Calculations on the (100) face of Pt2GeSi [Pmn21, No. 31] (film thickness 5.4 Å) with LDA yield a mean NN distance of 2.389 Å, a distance between the top and bottom atomic planes of the slab of 3.810 Å and a minimum interatomic distance of 2.347 Å. Calculations on TlYS2 [R-3m, No. 166] with PBEsol yield a volume per atom of 25.0 A^3/atom. Calculations on a sheet of B4N3P [R-3m, No. 166] (5-layer) with PET-OMAD-S+D3(BJ) (machine-learned potential) yield an energy of cleavage of 0.42 J/m2. Calculations on InGaP2 [P3m1, No. 156] with PBEsol yield a theoretical maximum bandgap in the neighbourhood of the Fermi energy of 0.438 eV and a theoretical gap between the highest occupied and lowest unoccupied levels of 0.438 eV. Experiment gives Ga0.5In0.5P (alloy, F-43m) a band gap of 1.9 eV (298 K, direct, disordered, lattice-matched to GaAs, spectroscopic ellipsometry). Calculations on the (100) face of W4Mo [C2/m, No. 12] (film thickness 19.3 Å) with PBEsol yield a density of states within about 0.2 eV of the Fermi energy of 0.630 states/eV per atom. With optB88-vdW, we obtain for a sheet of LaYC2I2 [Cm, No. 8] (1 monolayer) a density of states within about 0.2 eV of the Fermi energy of 0.270 states/eV per atom. With PBE+D3(BJ), we obtain for a sheet of Ce2TeI2 [R-3m, No. 166] (1 monolayer) a density of states within about 0.2 eV of the Fermi energy of 2.585 states/eV per atom, a near-EF spin polarization of 81.89 % and a maximum atom-resolved spin moment of 1.050 μ_B. With LDA, we obtain for the (11-20) face of Si4C [R3m, No. 160] (film thickness 3.5 Å) an E_vac − E_CBM of 4.53 eV. Calculations on ReSSe [P-1, No. 2] with HSE06@PBE yield a theoretical energy band gap of 1.67 eV. Experiment gives ReSSe (alloy, P-1) an optical gap of 1.39 eV (exciton peak in optical absorption). With HSE06, we obtain for B20 ruthenium monosilicide a theoretical maximum bandgap in the neighbourhood of the Fermi energy of 0.657 eV and a theoretical gap between the highest occupied and lowest unoccupied levels of 0.657 eV. When it is measured, the band gap is 0.26 eV (electrical transport). With LDA, we obtain for the (001) face of m-zirconia (film thickness 10.4 Å) an E_vac − E_CBM of 4.07 eV. Experiment gives ZrO2 (phase not stated) an electron affinity of 2.4 eV. With WC, we obtain for Co (cobalt) [Fm-3m, No. 225] a magnetization M of 1.63 μ_B/atom. Experiment gives Co (Fm-3m) a saturation moment per atom of 1.7 μB (fcc, bulk phase value). Calculations on Cl on the S site (next to 3 In) in InGaSSe [R3m, No. 160] (1 out of 8) with rev-vdW-DF2 (remark: doubtful) yield a M_tot per cell of 0.495 μ_B and a maximum atom-resolved spin moment of 0.025 μ_B. With PBE+D3(BJ), we obtain for a sheet of Nb3Br8 (triniobium octabromide) [R-3m, No. 166] (1 monolayer) an energy of cleavage of 0.35 J/m2. With PET-OMat-S (machine-learned potential), we obtain for neutral Te on the Se site (next to 4 Cd) in Cd3Hg2Se2Te3 [Cm, No. 8] (30-site supercell, all Δμ = 0 relative to the elemental phases) an energy of formation of 0.25 eV. With PBEsol, we obtain for the (11-20) surface of NiCu [P-6m2] (3.7 Å film) an electron work function of 4.63 eV.